* Sc2AlCrO6 (space group R3): r²SCAN+U and HSE06 static dielectric constant 14.3
* Y$_2$AgAuO$_4$ (space group P$\bar{6}$m2): r²SCAN static dielectric constant 10.5
* MgSn$_2$F$_6$ (space group P2$_1$/c): r²SCAN static dielectric constant 5.6
* BaSrAuP (space group F$\bar{4}$3m): r²SCAN and r²SCAN+rVV10 static dielectric constant 32.4
* NaSr$_3$Be$_3$(BO$_3$)$_3$F$_4$ (space group R3m): r²SCAN static dielectric constant 8.2
* SrLaFeSnO$_6$ (space group Pc): r²SCAN+U and HSE06 static dielectric constant 23.1
* Ba$_2$LaSbO$_6$ (space group C2/m): r²SCAN static dielectric constant 21.9 [expt.: Ba2LaSbO6 (R-3): static permittivity = 15.8 (polycrystal, resonant modes of a filled microwave cavity)]
* MnFeGaO$_4$ (space group Imma): r²SCAN+U and HSE06 static dielectric constant 13.3
* Ba2V2O7 (space group C2/m): r²SCAN static dielectric constant 9.5 [expt.: Ba2V2O7 (P-1): static permittivity = 7 (ceramic, microwave frequency)]
* CaFeTaO5 (space group C2/c): r²SCAN+U and HSE06 static dielectric constant 31.9
* Th$_2$N$_2$Se (space group P$\bar{3}$m1): r²SCAN static dielectric constant 21.5
* IrSbS (space group Pca2$_1$): r²SCAN static dielectric constant 18.4
* Bi$_3$TaO$_7$ (space group P$\bar{1}$): r²SCAN static dielectric constant 89.2
* Ba$_3$(BO$_3$)$_2$ (space group R$\bar{3}$c): r²SCAN static dielectric constant 11.1
* BaAs (space group P$\bar{6}$2m): r²SCAN and r²SCAN+rVV10 static dielectric constant 12.9
* Li$_2$GeF$_6$ (space group P321): r²SCAN static dielectric constant 6.3